First-principles data

DFT-PBEsol run on La2AuGe [P4/mmm], Cu substituting for Au, 1 in 8 finished: DOS within ~0.4 eV of EF = 0.831 states/eV per atom
DFT-HSE06 run on Ba3Ge4 [Cmmm, no. 65], neutral Ge monovacancy (site 1 of 4), calculated in a cell of 28 atoms finished: calculated largest eigenvalue gap in the neighborhood of the Fermi level = 0.341 eV, calculated E_LUMO − E_HOMO = 0.341 eV
N12 run on TiCo5Al4 [P4/mmm, no. 123], neutral Ti-on-Al antisite (next to 5 Al, 8 Co and 1 Ti), relative to the pure elements, supercell of 40 atoms (remark: doubtful: it includes the strain energy of another functional's geometry) finished: formation energy = 0.57 eV
EV93 run on Nb3Co8Al [P3m1], neutral Co-on-Nb antisite (next to 1 Al, 12 Co and 3 Nb), 36-atom cell finished: DOS within ~0.4 eV of EF = 1.262 states/eV per atom, near-EF spin polarization = -23.47 %, total spin magnetic moment of the cell = 20.74 Bohr magnetons, highest spin magnetic moment among all atomic sites = 1.463 Bohr magnetons
HISS+SOC run on Al2BPAs2 [P3m1], (11-20) surface, 3.7 Å film (remark: doubtful: it includes the strain energy of another functional's geometry) finished: E_surf = 0.44 J/m2
PET-OMat-S (machine-learned potential) run on NbPt3 [I4/mmm, no. 139], neutral Nb monovacancy, in the platinum-rich limit, using a cell of 36 atoms finished: formation energy = 0.50 eV
DFT-PBEsol run on NbMo3S8, neutral Mo monovacancy (site 2 of 3) in a sheet, calculated in a cell of 36 atoms finished: work function = 5.84 eV
PET-OMAD-S (machine-learned potential) run on Pb5S2Se3 [C2/m], neutral Pb-on-S antisite, 30-atom cell, from the pure elements finished: formation energy = 2.51 eV
DFT-HSE06 run on Zr3Ru2Si4(010) surface [C2/m, no. 12], 8.0 Å thick finished: work function = 4.29 eV
DFT-r2SCAN run on Zr3GeN [Cmcm, no. 63], O incorporated on the N sublattice, on 1 of 6 sublattice sites finished: DOS within ~0.4 eV of EF = 0.415 states/eV per atom
PBEsol+SOC run on CrAuF6 [R-3, no. 148] (remark: doubtful: the moment doesn't fit the electron count, so bands are partly filled on this k-mesh) finished: highest spin magnetic moment among all atomic sites = 2.191 Bohr magnetons, maximum absolute site-resolved orbital moment m_orb = 0.355 Bohr magnetons
r2SCAN+rVV10 run on NiNbO4 [I41md, no. 109], neutral O monovacancy (next to 1 Nb and 2 Ni), calculated in a cell of 36 atoms finished: total spin magnetic moment of the cell = 8 Bohr magnetons, highest spin magnetic moment among all atomic sites = 1.426 Bohr magnetons
DFT-HSE06 run on Cr3Si4(110) surface [I4/mmm, no. 139], 6.4 Å thick finished: DOS within ~0.2 eV of EF = 0.256 states/eV per atom
DFT-HSE06 run on CaPb2SnTe4 [P4/mmm] finished: atomic volume = 33.6 Å3/atom
DFT-PBEsol run on cubic antiperovskite Ba3SnO finished: atomic volume = 31.8 Å3/atom [experiment: volume 32.34 Å³/atom (diffraction)]
PBEsol+DMFT run on A15 V3As [Pm-3n] finished: max. long-lived d moment (PM state) = 0.129 Bohr magnetons, largest instantaneous d-shell magnetic moment = 1.858 Bohr magnetons, quasiparticle mass enhancement factor m*/mb = 1.256
DFT-HSE06 run on BaCuSi [P213, no. 198] finished: calculated bandgap = 0.00 eV
DFT-HSE06 run on Ti5Te4 [I4/m], (110) surface, 14.3 Å film finished: DOS within ~0.2 eV of EF = 0.555 states/eV per atom
OFR2 run on Ti3TaRu2 [P4/mmm, no. 123], Mo incorporated on the Ta sublattice, on 1 of 4 sublattice sites (remark: doubtful: it includes the strain energy of another functional's geometry) finished: substitution energy E_sub = 0.05 eV
DFT-r2SCAN run on Fe2Pd3Au [P4/mmm] finished: atomic volume = 14.6 Å3/atom
HISS run on LiPoO2Br(001) surface [P21/m, no. 11], 7.2 Å thick (remark: doubtful: it includes the strain energy of another functional's geometry) finished: E_surf = 0.87 J/m2
DFT-r2SCAN run on Tl3TaS3Se [R3m, no. 160], neutral S monovacancy, relative to the pure elements, supercell of 32 atoms finished: formation energy = 4.25 eV
DFT-PBEsol run on TiPt2CuAl2(110) surface [P2/m, no. 10], 7.5 Å thick finished: work function = 4.29 eV
r2SCAN+rVV10 run on CaZnIn(10-10) surface [P-62m, no. 189], 18.8 Å thick finished: E_surf = 0.92 J/m2